DFT results

We ran DFT-r2SCAN on Rh4IrGa5 (P4/mmm) and found that its G-modulus is 75.2 GPa, its elastic modulus is 202 GPa, its Poisson's ratio (μ) is 0.34, its calculated density is 11.6 g cm⁻³, its B is 217 GPa and its A^U is 0.03.
We ran DFT-r2SCAN on La8IrAl2 (C2/m) and found that its G-modulus is 15.7 GPa, its elastic modulus is 41.9 GPa, its Poisson's ratio (μ) is 0.34, its calculated density is 6.70 g cm⁻³, its B is 42.2 GPa and its A^U is 1.0.
When La2PdAuZn4 (Amm2) is calculated with DFT-r2SCAN, the G-modulus is 25.5 GPa, the elastic modulus is 69.3 GPa, the Poisson's ratio (μ) is 0.36, the calculated density is 8.67 g cm⁻³, the B is 79.0 GPa and the A^U is 1.5.
When In4Se3 (Pnnm) is calculated with r²SCAN+rVV10, the G-modulus is 18.4 GPa, the elastic modulus is 46.7 GPa, the Poisson's ratio (μ) is 0.27, the calculated density is 5.96 g cm⁻³, the B is 32.8 GPa and the A^U is 0.86. As measured, In4Se3 (Pnnm) has a Young's modulus of 47 GPa (ultrasonic pulse-echo) and a Poisson's ratio of 0.25 (powder, ultrasonic sound velocities).
When Ni3PdAl4 (P4/mmm) is calculated with DFT-r2SCAN, the G-modulus is 74.3 GPa, the elastic modulus is 195 GPa, the Poisson's ratio (μ) is 0.31, the calculated density is 6.54 g cm⁻³, the B is 174 GPa and the A^U is 1.9.
We ran DFT-r2SCAN on Ni4Zn3Ga2 (C2/m) and found that its G-modulus is 57.2 GPa, its elastic modulus is 153 GPa, its Poisson's ratio (μ) is 0.34, its calculated density is 8.77 g cm⁻³, its B is 160 GPa and its A^U is 3.1.
When AgNi2TeO6 (P1) is calculated with r²SCAN+U, the G-modulus is 54.5 GPa, the elastic modulus is 146 GPa, the Poisson's ratio (μ) is 0.34, the calculated density is 6.59 g cm⁻³, the B is 151 GPa and the A^U is 0.42.
When ScZr2Rh9 (P4/mmm) is calculated with DFT-r2SCAN, the G-modulus is 109 GPa, the elastic modulus is 281 GPa, the Poisson's ratio (μ) is 0.29, the calculated density is 10.6 g cm⁻³, the B is 221 GPa and the A^U is 0.54.